{"compound": "monoclinic Pd5Pt3V4", "space_group": "C2, No. 5", "method": "r2SCAN meta-GGA", "a-axis lattice constant [Å]": 9.014, "lattice parameter b [Å]": 8.328, "lattice parameter c [Å]": 4.651, "ρ [g/cm^3]": 12.82, "mean NN distance [Å]": 2.661, "angle between the a and c axes of the conventional cell [°]": 101.3}
{"compound": "tetragonal Ni2PtZr5", "space_group": "P-4m2, No. 115", "method": "r2SCAN meta-GGA", "a-axis lattice constant [Å]": 5.262, "lattice parameter c [Å]": 5.257, "ρ [g/cm^3]": 8.767, "mean NN distance [Å]": 2.677}
{"compound": "cubic Mn2NbW", "space_group": "Fm-3m, No. 225", "method": "r2SCAN meta-GGA", "a-axis lattice constant [Å]": 6.024, "ρ [g/cm^3]": 11.75, "mean NN distance [Å]": 2.608}
{"compound": "tetragonal AgAuCoIn", "space_group": "I-4m2, No. 119", "system": "P = 3 GPa", "method": "DFT (PBEsol)", "a-axis lattice constant [Å]": 4.521, "lattice parameter c [Å]": 6.146, "ρ [g/cm^3]": 12.65, "mean NN distance [Å]": 2.733, "shortest center-to-vertex distance in the In coordination polyhedron [Å]": 2.733, "longest In bond length in the first coordination shell [Å]": 3.197}
{"compound": "rhombohedral Cd4PbTe5", "space_group": "R-3m, No. 166", "system": "P = 3 GPa", "method": "r2SCAN meta-GGA", "a-axis lattice constant [Å]": 4.281, "lattice parameter c [Å]": 52.61, "ρ [g/cm^3]": 7.727, "mean NN distance [Å]": 3.007, "shortest center-to-vertex distance in the Cd coordination polyhedron [Å]": 2.979, "longest Cd bond length in the first coordination shell [Å]": 3.021}
{"compound": "tetragonal BiFeO4", "space_group": "I4_1/a, No. 88", "method": "r2SCAN meta-GGA", "a-axis lattice constant [Å]": 5.097, "lattice parameter c [Å]": 11.29, "ρ [g/cm^3]": 7.445, "mean NN distance [Å]": 1.838, "shortest center-to-vertex distance in the Fe coordination polyhedron [Å]": 1.753, "longest Fe bond length in the first coordination shell [Å]": 1.753}
{"compound": "orthorhombic Cu3O5Sr2", "space_group": "Immm, No. 71", "method": "r2SCAN meta-GGA", "a-axis lattice constant [Å]": 3.428, "lattice parameter b [Å]": 3.917, "lattice parameter c [Å]": 18.51, "ρ [g/cm^3]": 5.958, "mean NN distance [Å]": 2.078, "shortest center-to-vertex distance in the O coordination polyhedron [Å]": 1.921}
{"compound": "hexagonal Cu6TiY2", "space_group": "P6/mmm, No. 191", "method": "DFT (PBEsol)", "a-axis lattice constant [Å]": 7.290, "lattice parameter c [Å]": 3.097, "ρ [g/cm^3]": 7.071, "mean NN distance [Å]": 2.543}
{"compound": "tetragonal CeFeGe2Mn", "space_group": "I-4m2, No. 119", "method": "DFT (PBEsol)", "a-axis lattice constant [Å]": 3.958, "lattice parameter c [Å]": 10.39, "ρ [g/cm^3]": 8.079, "mean NN distance [Å]": 2.512}
{"compound": "trigonal GeI6Mn2", "space_group": "P-31m, No. 162", "method": "rev-vdW-DF2", "a-axis lattice constant [Å]": 7.197, "lattice parameter c [Å]": 6.785, "ρ [g/cm^3]": 5.150, "mean NN distance [Å]": 2.907}
{"compound": "CdSnO3", "space_group": "R-3", "system": "at 10 GPa", "experimental value": "CdSnO3 (ilmenite, R-3) at ambient pressure: a = 5.454, c = 14.968 Å; CdSnO3 (perovskite type, Pnma) at ambient pressure: density = 7.615 g/cm³ (X-ray cell volume)", "method": "HSE06 hybrid DFT", "a-axis lattice constant [Å]": 5.406, "lattice parameter c [Å]": 14.60, "ρ [g/cm^3]": 7.529, "mean NN distance [Å]": 2.052, "average Cd-site bond length (6 nearest neighbors) [Å]": 2.299}
{"compound": "orthorhombic Co4Fe2GeSi3", "space_group": "Pmm2, No. 25", "method": "DFT (PBEsol)", "a-axis lattice constant [Å]": 3.730, "lattice parameter b [Å]": 4.827, "lattice parameter c [Å]": 6.507, "ρ [g/cm^3]": 7.148, "mean NN distance [Å]": 2.342, "shortest center-to-vertex distance in the Si coordination polyhedron [Å]": 2.300}
{"compound": "hexagonal Mo2Se8TaW", "space_group": "P-6m2, No. 187", "system": "ε_biax = +3% in the (0001) plane", "method": "r²SCAN+rVV10", "a-axis lattice constant [Å]": 3.447, "lattice parameter c [Å]": 25.81, "ρ [g/cm^3]": 7.430, "mean NN distance [Å]": 2.572, "shortest center-to-vertex distance in the Mo coordination polyhedron [Å]": 2.562, "longest Mo bond length in the first coordination shell [Å]": 2.564}
{"compound": "orthorhombic tricopper germanide", "system": "ε_[100] = -1%, uniaxial", "experimental value": "Cu3Ge (Pmmn): a = 4.2 Å (on the paper's own axes)", "method": "r2SCAN meta-GGA", "a-axis lattice constant [Å]": 4.137, "lattice parameter b [Å]": 5.257, "lattice parameter c [Å]": 4.541, "ρ [g/cm^3]": 8.852, "mean NN distance [Å]": 2.556, "shortest center-to-vertex distance in the Cu coordination polyhedron [Å]": 2.549}
{"compound": "cubic hydrogen bromide (HBr)", "space_group": "Fm-3m, No. 225", "system": "P = 1.5 GPa", "experimental value": "HBr (cubic, Fm-3m) at ambient pressure: density = 2.78 g/cm³ (100 K)", "method": "r²SCAN+rVV10", "a-axis lattice constant [Å]": 4.796, "ρ [g/cm^3]": 4.872, "mean NN distance [Å]": 2.398, "average Br-site bond length (6 nearest neighbors) [Å]": 2.398}
{"compound": "orthorhombic CaGaIrSn", "space_group": "Cmc2_1, No. 36", "system": "P = 1.5 GPa", "method": "r2SCAN meta-GGA", "a-axis lattice constant [Å]": 4.269, "lattice parameter b [Å]": 10.50, "lattice parameter c [Å]": 7.224, "ρ [g/cm^3]": 8.628, "mean NN distance [Å]": 2.711, "shortest center-to-vertex distance in the Ga coordination polyhedron [Å]": 2.603}
{"compound": "monoclinic MoS4Se4Sn3", "space_group": "Pm, No. 6", "method": "r²SCAN+rVV10", "a-axis lattice constant [Å]": 6.565, "lattice parameter b [Å]": 3.652, "lattice parameter c [Å]": 12.10, "ρ [g/cm^3]": 5.130, "mean NN distance [Å]": 2.544, "angle between the a and c axes of the conventional cell [°]": 90.72}
{"compound": "wurtzite BeO", "space_group": "P63mc", "system": "-2.4% uniaxial strain along [1-100]", "experimental value": "unstrained BeO (wurtzite, P63mc): a = 2.698, c = 4.376 Å, density = 3.01 g/cm³ (X-ray density)", "method": "HSE06 hybrid DFT", "a-axis lattice constant [Å]": 2.644, "lattice parameter c [Å]": 4.376, "ρ [g/cm^3]": 3.088, "mean NN distance [Å]": 1.621, "shortest center-to-vertex distance in the Be coordination polyhedron [Å]": 1.621, "longest Be bond length in the first coordination shell [Å]": 1.648}
{"compound": "zinc-blende magnesium telluride", "system": "P = 4.5 GPa", "experimental value": "MgTe (wurtzite, P63mc) at ambient pressure: density = 3.85 g/cm³; MgTe (zincblende, F-43m) at ambient pressure: a = 6.42 Å", "method": "HSE06 hybrid DFT", "a-axis lattice constant [Å]": 6.250, "ρ [g/cm^3]": 4.134, "mean NN distance [Å]": 2.706, "shortest center-to-vertex distance in the Te coordination polyhedron [Å]": 2.706, "longest Te bond length in the first coordination shell [Å]": 2.706, "ΔV/V0 [%]": -9.384}
{"compound": "orthorhombic NiPt4RuSi4", "space_group": "Amm2, No. 38", "system": "ε_[100] = -0.5%, uniaxial", "method": "r2SCAN meta-GGA", "a-axis lattice constant [Å]": 7.309, "lattice parameter b [Å]": 3.197, "lattice parameter c [Å]": 12.20, "ρ [g/cm^3]": 12.26, "mean NN distance [Å]": 2.437, "shortest center-to-vertex distance in the Ru coordination polyhedron [Å]": 2.398}
{"compound": "KCO2H", "space_group": "Cmcm", "system": "-2% biaxial strain in the (100) plane", "method": "HSE06 hybrid DFT", "a-axis lattice constant [Å]": 5.985, "lattice parameter b [Å]": 6.728, "lattice parameter c [Å]": 6.907, "ρ [g/cm^3]": 2.009, "mean NN distance [Å]": 1.511, "shortest center-to-vertex distance in the K coordination polyhedron [Å]": 2.828}
{"compound": "orthorhombic Se5Ta2", "space_group": "Pmmn, No. 59", "system": "ε_biax = -3% in the (001) plane", "method": "HSE06+D3", "a-axis lattice constant [Å]": 4.587, "lattice parameter b [Å]": 14.68, "lattice parameter c [Å]": 6.660, "ρ [g/cm^3]": 5.603, "mean NN distance [Å]": 2.368, "shortest center-to-vertex distance in the Ta coordination polyhedron [Å]": 2.248}
{"compound": "monoclinic Pt6SiSr2", "space_group": "C2/m, No. 12", "system": "ε_[100] = +3%, uniaxial", "method": "r2SCAN meta-GGA", "a-axis lattice constant [Å]": 10.13, "lattice parameter b [Å]": 5.659, "lattice parameter c [Å]": 6.133, "ρ [g/cm^3]": 13.47, "mean NN distance [Å]": 2.576, "shortest center-to-vertex distance in the Pt coordination polyhedron [Å]": 2.454}
{"compound": "tetragonal CoTa4Ti5", "space_group": "P4/mmm, No. 123", "method": "DFT (PBEsol)", "a-axis lattice constant [Å]": 3.062, "lattice parameter c [Å]": 17.16, "ρ [g/cm^3]": 10.55, "mean NN distance [Å]": 2.741}
{"compound": "Fe4B3", "space_group": "C2/c", "method": "DFT (PBEsol)", "a-axis lattice constant [Å]": 6.355, "lattice parameter b [Å]": 4.924, "lattice parameter c [Å]": 7.540, "ρ [g/cm^3]": 7.337, "mean NN distance [Å]": 1.948, "angle between the a and c axes of the conventional cell [°]": 101.1}
{"compound": "tetragonal NiZn4Zr5", "space_group": "P4/mmm, No. 123", "method": "r2SCAN meta-GGA", "a-axis lattice constant [Å]": 3.295, "lattice parameter c [Å]": 16.51, "ρ [g/cm^3]": 7.194, "mean NN distance [Å]": 2.845, "shortest center-to-vertex distance in the Ni coordination polyhedron [Å]": 2.791, "longest Ni bond length in the first coordination shell [Å]": 2.791}
{"compound": "orthorhombic CaO3V", "space_group": "Pnma, No. 62", "experimental value": "b = 7.543 Å (orthorhombic GdFeO3-type perovskite, four-axes X-ray diffraction, on the paper's own axes), density = 4.291 g/cm³ (perovskite type, X-ray cell volume)", "method": "r2SCAN meta-GGA", "a-axis lattice constant [Å]": 5.360, "lattice parameter b [Å]": 7.522, "lattice parameter c [Å]": 5.315, "ρ [g/cm^3]": 4.309, "mean NN distance [Å]": 2.006, "shortest center-to-vertex distance in the Ca coordination polyhedron [Å]": 2.368}
{"compound": "trigonal Nb2SSe9Sn3", "space_group": "P3m1, No. 156", "system": "ε_biax = +4.5% in the (0001) plane", "method": "r²SCAN+rVV10", "a-axis lattice constant [Å]": 3.856, "lattice parameter c [Å]": 29.86, "ρ [g/cm^3]": 5.547, "mean NN distance [Å]": 2.693, "shortest center-to-vertex distance in the Nb coordination polyhedron [Å]": 2.676, "longest Nb bond length in the first coordination shell [Å]": 2.678}
{"compound": "monoclinic Co2CuFeGe8La4", "space_group": "Cm, No. 8", "method": "r2SCAN meta-GGA", "a-axis lattice constant [Å]": 8.667, "lattice parameter b [Å]": 8.487, "lattice parameter c [Å]": 8.745, "ρ [g/cm^3]": 7.322, "mean NN distance [Å]": 2.557, "angle between the a and c axes of the conventional cell [°]": 104.3}
{"compound": "C22H24S2", "space_group": "P-1", "system": "at 3 GPa", "method": "HSE06+D3", "a-axis lattice constant [Å]": 4.195, "lattice parameter b [Å]": 7.565, "lattice parameter c [Å]": 12.08, "ρ [g/cm^3]": 1.537, "mean NN distance [Å]": 1.163, "shortest center-to-vertex distance in the S coordination polyhedron [Å]": 1.714}
{"compound": "tetragonal Al4Cr3", "space_group": "I4/mmm, No. 139", "method": "DFT (PBEsol)", "a-axis lattice constant [Å]": 2.991, "lattice parameter c [Å]": 20.69, "ρ [g/cm^3]": 4.736, "mean NN distance [Å]": 2.519, "shortest center-to-vertex distance in the Cr coordination polyhedron [Å]": 2.430, "longest Cr bond length in the first coordination shell [Å]": 2.640}
{"compound": "monoclinic MnNa2O4Sn", "space_group": "P2/m, No. 10", "system": "FM ordering", "method": "r2SCAN meta-GGA", "a-axis lattice constant [Å]": 5.535, "lattice parameter b [Å]": 3.176, "lattice parameter c [Å]": 5.689, "ρ [g/cm^3]": 4.980, "mean NN distance [Å]": 2.175, "angle between the a and c axes of the conventional cell [°]": 109.0}